Computed values

| Crystal | Space group | Case | Functional | Result | lab value |
|---|---|---|---|---|---|
| ZnBeTe2 | I-42d | temperature: 300 | r2SCAN+rVV10 | lattice thermal conductivity along the c axis at room temperature (BTE, r2SCAN) 15.94 W m⁻¹ K⁻¹; relative increase in κph at room temperature with all elements monoisotopic (r²SCAN including dispersion forces) 6.0 % | - |
| thortveitite (Sc2Si2O7) | - | temperature: 300 | r2SCAN | lattice thermal conductivity along the c axis at room temperature (BTE, r2SCAN) 11.02 W m⁻¹ K⁻¹ | thermal conductivity = 9.3 W/(m K) (polycrystal, 295 K, steady-state thermoreflectance) |
| Al2 Ge1 N4 Zn1 | Pmn2_1 | temperature: 300 | r2SCAN | lattice thermal conductivity along the c axis at room temperature (BTE, r2SCAN) 75.26 W m⁻¹ K⁻¹ | - |
| Al1 C1 O1 Sc1 | R-3m | temperature: 300 | r2SCAN | lattice thermal conductivity along the c axis at room temperature (BTE, r2SCAN) 16.83 W m⁻¹ K⁻¹ | - |
| Ga1 Mg2 N4 P1 | Pc | temperature: 300 | r2SCAN | lattice thermal conductivity along the c axis at room temperature (BTE, r2SCAN) 43.63 W m⁻¹ K⁻¹ | - |
| As1 Cu1 Ge1 S1 | Pmn2_1 | temperature: 300 | r2SCAN | lattice thermal conductivity along the c axis at room temperature (BTE, r2SCAN) 9.46 W m⁻¹ K⁻¹ | - |
| LuWN2 | P-1 | temperature: 300, grain: 20 | r2SCAN+rVV10 | lattice thermal conductivity along the c axis at room temperature (BTE, r2SCAN) 14.23 W m⁻¹ K⁻¹ | - |
| Al4 As4 Cd1 S1 | Cm | temperature: 300, grain: 20 | r2SCAN | lattice thermal conductivity along the c axis at room temperature (BTE, r2SCAN) 10.36 W m⁻¹ K⁻¹ | - |
| kesterite-type Cu2ZnSiTe4 | - | temperature: 300 | r2SCAN+rVV10 | lattice thermal conductivity along the c axis at room temperature (BTE, r2SCAN) 8.46 W m⁻¹ K⁻¹ | - |
| Zn2Al2S5 | C2 | temperature: 300, grain: 20 | r2SCAN | lattice thermal conductivity along the c axis at room temperature (BTE, r2SCAN) 9.55 W m⁻¹ K⁻¹ | - |
| Hf2 O6 Ti1 | C2/c | temperature: 300 | r2SCAN | lattice thermal conductivity along the c axis at room temperature (BTE, r2SCAN) 5.66 W m⁻¹ K⁻¹ | - |
| chalcopyrite CuGaTe2 | - | temperature: 300 | r2SCAN+rVV10 | lattice thermal conductivity along the c axis at room temperature (BTE, r2SCAN) 13.07 W m⁻¹ K⁻¹ | thermal conductivity = 8 W/(m K) (polycrystal, 295 K, laser flash with Dulong-Petit heat capacity) |
| Ag1 Al1 Se4 Zn2 | I-4 | temperature: 300 | r2SCAN+rVV10 | lattice thermal conductivity along the c axis at room temperature (BTE, r2SCAN) 2.45 W m⁻¹ K⁻¹ | - |
| Mg2 N3 Nb1 | C2/c | - | r2SCAN | lattice thermal conductivity along the c axis at room temperature (BTE, r2SCAN) 27.06 W m⁻¹ K⁻¹ | - |
| Ca4 O5 Zn1 | R-3m | temperature: 300 | r2SCAN | lattice thermal conductivity along the c axis at room temperature (BTE, r2SCAN) 1.47 W m⁻¹ K⁻¹ | - |
| ordered CdTe0.25S0.75 | I-42m | temperature: 300 | r2SCAN+rVV10 | lattice thermal conductivity along the c axis at room temperature (BTE, r2SCAN) 4.42 W m⁻¹ K⁻¹ | - |
| Ba1 Ce1 O6 Sr1 Zr1 | P2_1 | temperature: 300 | r2SCAN | lattice thermal conductivity along the c axis at room temperature (BTE, r2SCAN) 2.01 W m⁻¹ K⁻¹ | - |
| In2 Si1 Te1 | I-42d | temperature: 300 | r2SCAN+rVV10 | lattice thermal conductivity along the c axis at room temperature (BTE, r2SCAN) 5.39 W m⁻¹ K⁻¹ | - |
| Cd1 S1 Se4 Zn4 | R3m | temperature: 300 | r2SCAN | lattice thermal conductivity along the c axis at room temperature (BTE, r2SCAN) 7.83 W m⁻¹ K⁻¹ | - |
| Ag1 In1 Te3 Zn1 | C222 | temperature: 300 | r2SCAN | lattice thermal conductivity along the c axis at room temperature (BTE, r2SCAN) 2.31 W m⁻¹ K⁻¹ | - |
| Ga2Al4O9 | C2/m | temperature: 300, grain: 20 | r2SCAN | lattice thermal conductivity along the c axis at room temperature (BTE, r2SCAN) 20.76 W m⁻¹ K⁻¹ | - |
| TmGaO3 | Pnma | temperature: 300, grain: 20 | r2SCAN | lattice thermal conductivity along the c axis at room temperature (BTE, r2SCAN) 6.76 W m⁻¹ K⁻¹ | - |
| Cu2ZnIn2S5 | C2221 | temperature: 300 | r2SCAN | lattice thermal conductivity along the c axis at room temperature (BTE, r2SCAN) 7.42 W m⁻¹ K⁻¹; κL(isotopically pure)/κL(natural) − 1 (r2SCAN, 300 K) 0.6 % | - |
| Li2Mg2Ge5O13 | P-1 | temperature: 300 | r2SCAN | lattice thermal conductivity along the c axis at room temperature (BTE, r2SCAN) 1.45 W m⁻¹ K⁻¹ | - |
| BaGa4O7 | C2/c | temperature: 300 | r2SCAN | lattice thermal conductivity along the c axis at room temperature (BTE, r2SCAN) 6.18 W m⁻¹ K⁻¹ | - |
| Cu2CdSnTe2Se2 | C2 | temperature: 300 | r2SCAN+rVV10 | lattice thermal conductivity along the c axis at room temperature (BTE, r2SCAN) 4.14 W m⁻¹ K⁻¹ | - |
| AlGeTe3 | R-3 | temperature: 300 | r2SCAN+D4 | lattice thermal conductivity along the c axis at room temperature (BTE, r2SCAN) 1.05 W m⁻¹ K⁻¹ | - |
| Al1 Cd1 Sb1 Te1 | Pmn2_1 | temperature: 300 | r2SCAN | lattice thermal conductivity along the c axis at room temperature (BTE, r2SCAN) 5.15 W m⁻¹ K⁻¹ | - |
| ordered Hg0.25Zn0.75Te | I-42m | temperature: 300 | r2SCAN | lattice thermal conductivity along the c axis at room temperature (BTE, r2SCAN) 2.61 W m⁻¹ K⁻¹; κL(isotopically pure)/κL(natural) − 1 (r2SCAN, 300 K) 1.4 % | - |
| Ag1 Ga1 Te3 Zn1 | C222_1 | temperature: 300, grain: 20 | r2SCAN+rVV10 | lattice thermal conductivity along the c axis at room temperature (BTE, r2SCAN) 2.84 W m⁻¹ K⁻¹ | - |
| YMoN2 | P-1 | temperature: 300 | r2SCAN | lattice thermal conductivity along the c axis at room temperature (BTE, r2SCAN) 15.63 W m⁻¹ K⁻¹ | - |
| Mg4ZnSe5 | Cmc21 | temperature: 300 | r2SCAN | lattice thermal conductivity along the c axis at room temperature (BTE, r2SCAN) 14.00 W m⁻¹ K⁻¹; κL(isotopically pure)/κL(natural) − 1 (r2SCAN, 300 K) 5.4 % | - |